First-principles data

GGA-PBEsol predicts that the AsMo2P (100) surface (Pmn21) (4.9 Å thick) has a work function of 4.62 eV.
r²SCAN gives the Al2Ru (10-10) surface (P-3m1) (19.8 Å thick) (remark: doubtful: it includes the strain energy of another functional's geometry) a surface energy of 1.73 J/m².
GGA-PBE gives AsIn2O5 (P-1) a mean electron effective mass of 0.54 electron masses.
WC predicts that B substituting for Si in TaSiC2 (R3m) (1 in 7) has a density of states within about 0.4 eV of the Fermi level of 0.338 states/eV per atom.
In the lab, ZnP2O6 (C2/c) shows a volume of 11.31 Å³/atom (diffraction). SevenNet-l3i5+D3(BJ) (machine-learned potential) predicts that zinc metaphosphate (C2/c) has a volume of 11.5 Å³ per atom.
Experimentally, the (001) surface of NaCl (Fm-3m) has a surface energy of 0.3 J/m² ((001) face, extrapolated to 0 K, cleavage or contact angle). GGA-PBEsol predicts that the rock-salt NaCl (001) surface (Fm-3m) (5.6 Å thick) has a surface energy of 0.16 J/m².
LDA predicts that Ti4AlN3 (P63/mmc) has a calculated gap between filled and empty levels of 0.000 eV.
GGA-PBEsol predicts that N(O) (site 3 of 5) in Ba2O9SrTi3 (Amm2) (5.56% N doping) has a lattice constant a of 3.953 Å, a lattice constant b of 16.92 Å, a lattice constant c of 5.660 Å, a mean distance from the doped site to its 2 nearest neighbours of 1.994 Å and a change in volume per atom of 0.958 %.
GGA-PBEsol gives the MoO4W (010) surface (Cmmm) (7.0 Å thick) a work function of 5.46 eV.
SevenNet-l3i5 (machine-learned potential) predicts that AsSb2Y3 (Immm) has a transverse speed of sound in a polycrystal of 2.324 km/s and an elastic Debye temperature of 253.3 K.
As measured, VOCl (Pmmn) has an ordered moment of 1.3 μB (for V, roughly, at 2 K, by neutron diffraction, on a powder). PBE+D3(BJ) predicts that vanadium(III) oxide chloride (Pmmn) has a density of states within about 0.2 eV of the Fermi level of 0.742 states/eV per atom, a spin polarisation near the Fermi level of 100 % and a largest spin moment on one atom of 1.492 μB.
GGA-PBE gives the beta-germanium(IV) nitride (0001) surface (P63/m) (7.7 Å thick) an electron affinity of 5.16 eV.